BaCa(CO3)2 (P321): theory against experiment

Bulk modulus. Calculations give 66 GPa with DFT (r2SCAN) and 69 GPa with r2SCAN+rVV10. In the lab it is 60 GPa (alstonite, earlier experiment).

Volume. Calculations give 13.49 Å³/atom with PBE0, 13.51 Å³/atom with hybrid DFT (HSE06), 13.35 Å³/atom with DFT (r2SCAN) and 13.11 Å³/atom with r2SCAN+rVV10. Experiment gives 13.41 Å³/atom (diffraction).

Density. Calculations give 3.7 g/cm³ with DFT (r2SCAN), 3.66 g/cm³ with PBE0, 3.66 g/cm³ with hybrid DFT (HSE06) and 3.77 g/cm³ with r2SCAN+rVV10. Measurements give 3.75 g/cm³ (paralstonite).